DFT results

At the r2SCAN level, SrCr₂C₂ (I4/mmm, tetragonal) (under biaxial strain of -1% in the (001) plane) shows a net spin moment of 0.75 Bohr magnetons per atom.
At the PBEsol level, Zr3TiO8 (P-43m) (+0.8% biaxial strain in the (001) plane) shows a strain energy E_s of 1.812 meV/atom and a mean in-plane stress σ_∥ (positive = tensile) of 3.330 GPa.
According to HSE06, Rb₂PdF₃Cl (Amm2, orthorhombic) (+2.25% [001]/[010] shear strain) has an average distance from each atom to its closest neighbor of 2.281 Å, a smallest first-neighbour distance of rubidium of 2.884 Å and a longest Rb–neighbour distance in the first coordination sphere of 3.005 Å.
At the PBEsol level, Sr₂MgN₆C₆O₆ (R3̄, rhombohedral) shows an average volume per atom of 10.5 Å3/atom.
According to r²SCAN+SOC, HfVC (Pmn2₁, orthorhombic) has a N(E) within ~0.2 eV of E_F of 0.646 states/eV per atom.
According to HSE06, CaZr₂TeO₈ (Cmmm, orthorhombic) (under biaxial strain of +1.5% in the (001) plane) (remark: without LO-TO splitting) has a maximum zone-center phonon frequency (no LO-TO splitting) of 782 cm-1.
According to PET-OMat-S (machine-learned potential), Ru₅Ni (P6̄m2, hexagonal) (at a pressure of 20 GPa) has an average volume per atom of 12.6 Å3/atom.
According to optB88-vdW, Ba₂HFCl₂ (P4̄m2, tetragonal) has a calculated E_g (direct) of 4.299 eV.
At the rVV10 level, P₂Se (P2₁/m, monoclinic) (under biaxial strain of +0.75% in the (001) plane) shows a strain energy E_s of 0.758 meV/atom and a mean in-plane stress σ_∥ (positive = tensile) of 0.716 GPa.
According to r2SCAN, Cs2SeF4Cl2 (I4/m) (remark: doubtful) has a conduction-band effective mass of 2.05 m_e.
Measurements on unstrained CdS (zincblende, F-43m) find a band gap of 2.4 eV (300 K, direct). According to SOGGA11-X, zinc blende CdS (F4̄3m, cubic) (under uniaxial strain of +1% in the [110] direction) has a calculated band gap E_g of 3.84 eV.
At the PET-OMat-S (machine-learned potential) level, CaPb₂SnTe₄ (P2/m, monoclinic) (under uniaxial strain of +2.4% in the [001] direction) (remark: without LO-TO splitting) shows a maximum zone-center phonon frequency (no LO-TO splitting) of 156 cm-1.
According to PET-OMat-S (machine-learned potential), MgCu₂GeSe₄ (I4̄2m, tetragonal) (+3% uniaxial deformation along [001], cell otherwise fixed) has a lowest ω_opt(Γ) (< 0 if imaginary) of 58.46 cm-1.
When GaN (P63mc) is measured, the band gap is 3.39 eV (300 K). At the revPBE0 level, wurtzite GaN (P63mc) shows a calculated E_g (direct) of 3.938 eV.
According to PET-OMat-S (machine-learned potential), Tl2HSI (P4mm) has a Voigt–Reuss–Hill shear modulus of 3.84 GPa, an aggregate Young's modulus Y (VRH) of 10.16 GPa, an elastic stiffness constant C11 of 20.75 GPa, an elastic stiffness constant C12 of 8.99 GPa, an elastic stiffness constant C13 of 5.83 GPa and an elastic stiffness constant C33 of 10.41 GPa.
At the vdW-DF-cx level, Ni₅PTe₂ (I4/mmm, tetragonal) (fixed Ni₅AsTe₂ cell) shows a calculated band gap E_g of 0.00 eV.
At the PBEsol level, Sr₄CaTe₅ (I4/mmm, tetragonal) shows an average volume per atom of 35.1 Å3/atom.
According to PET-MAD-S 1.6 (machine-learned potential), MoWGe₄ (Cmmm, orthorhombic) (remark: without LO-TO splitting) has a maximum zone-center phonon frequency (no LO-TO splitting) of 255 cm-1.
According to SevenNet-l3i5 (machine-learned potential), PbBiO₂F (P2₁/m, monoclinic) (under uniaxial strain of -1.5% in the [001] direction) has a strain energy E_s of 0.544 meV/atom and a uniaxial tensile stress (negative in compression) of -0.626 GPa.
At the r2SCAN level, InAlSe₂ (C2/m, monoclinic) (fixed InAlS₂ cell) (remark: without LO-TO splitting) shows a maximum zone-center phonon frequency (no LO-TO splitting) of 489 cm-1.
According to r2SCAN, chalcopyrite CuInTe₂ (-3% uniaxial deformation along [100], cell otherwise fixed) has a strain energy E_s of 5.888 meV/atom and a uniaxial tensile stress (negative in compression) of -2.112 GPa.
At the r2SCAN level, Y₃GaN (Pm3̄m, cubic) (under uniaxial strain of -0.8% in the [001] direction) shows a (ρλ)_c of 22.55 10⁻¹⁶ Ω m², a strain energy E_s of 0.803 meV/atom and a uniaxial tensile stress (negative in compression) of -1.549 GPa.
At the rSCAN level, Sc3N2 (P-3m1) (remark: doubtful: it includes the strain energy of another functional's geometry) shows a ΔE_f of -1.79 eV/atom.
At the r2SCAN level, HfMn₂O₆ (P3̄1m, trigonal) (remark: not the ground state) shows a mass density of 6.931 g/cm³, an average distance from each atom to its closest neighbor of 1.908 Å, an a-axis lattice constant of 4.845 Å, a c of 4.529 Å and a mean distance d_avg of the 6 nearest atoms from the Hf site of 2.098 Å.
According to LDA, CaMn₂As₂ (P3̄m1, trigonal) (remark: not the ground state) has a net spin moment of 1.61 Bohr magnetons per atom.
At the PBEsol level, Rb₂CdGeS₄ (I4̄, tetragonal) (fixed K₂CdGeS₄ cell) shows a total (electronic + ionic) dielectric constant of 10.1.
At the PBEsol0 level, Pb₂Sn₂SeTe₃ (R3m, rhombohedral) (under biaxial strain of -0.5% in the (0001) plane) shows an average volume per atom of 30.8 Å3/atom.
According to PBEsol, SnPtS₂Se₂ (Imm2, orthorhombic) has a conduction-band effective mass of 0.38 m_e.
According to N12, Sr₂Au (Fm3̄m, cubic) has a ΔE_f of -0.29 eV/atom.
Measurements on unstrained LaCuO2 (R-3m) find a volume of 18.10 Å³/atom (diffraction). At the HSE06 level, delafossite LaCuO₂ (under uniaxial strain of +1% in the [112̄0] direction) shows an average volume per atom of 18.2 Å3/atom.
At the r2SCAN level, Hg₃CdSeTe₃ (Pmm2, orthorhombic) shows a calculated band gap E_g of 0.00 eV.
According to r2SCAN, Ca2Co2BSi (Immm) (-3% biaxial strain in the (100) plane, other dimensions held) has a lowest ω_opt(Γ) (< 0 if imaginary) of 108.2 cm-1.